Computed values

Calculations on Ti3AsTe2 (R-3m) with r²SCAN+rVV10 yield a volume per atom of 20 Å³/atom.
In the lab, V4Zn5 (I4/mmm) shows a volume of 14.22 Å³/atom (diffraction). With r2SCAN, we obtain for the V-Zn compound V4Zn5 (I4/mmm) a volume per atom of 14 Å³/atom.
Calculations on CrRuAs (chromium ruthenium arsenide) (P-62m) with r2SCAN yield a volume per atom of 15 Å³/atom.
Calculations on TiV2H (titanium vanadium hydride) (P4/nmm) with r2SCAN yield a volume per atom of 12 Å³/atom.
Calculations on UMoB4 (Cmmm) with r2SCAN yield a volume per atom of 11 Å³/atom.
With r2SCAN, we obtain for ZrFeP (zirconium iron phosphide) (Pnma) (without spin polarization) a volume per atom of 14 Å³/atom.
With r2SCAN, we obtain for NaGaH4 (sodium gallium hydride) (Cmcm) a volume per atom of 11 Å³/atom.
Calculations on Ca2CrRuO6 (calcium chromium ruthenium oxide) (P2_1/c) with r2SCAN yield a volume per atom of 11 Å³/atom.
With PBE, we obtain for Ti4Ni5Ge4 (titanium nickel germanide) (P-43m) a volume per atom of 14 Å³/atom.
Experimentally, USiO4 (I41/amd) has a volume of 12.77 Å³/atom (diffraction). With r²SCAN+U, we obtain for zircon-type USiO4 a volume per atom of 13 Å³/atom.
Calculations on Ca3MnSnTe2 (calcium manganese tin telluride) (P4/nmm) with r2SCAN yield a volume per atom of 29 Å³/atom.
With r²SCAN+rVV10, we obtain for HgIn2SiTe4 (I-42m) a volume per atom of 31 Å³/atom.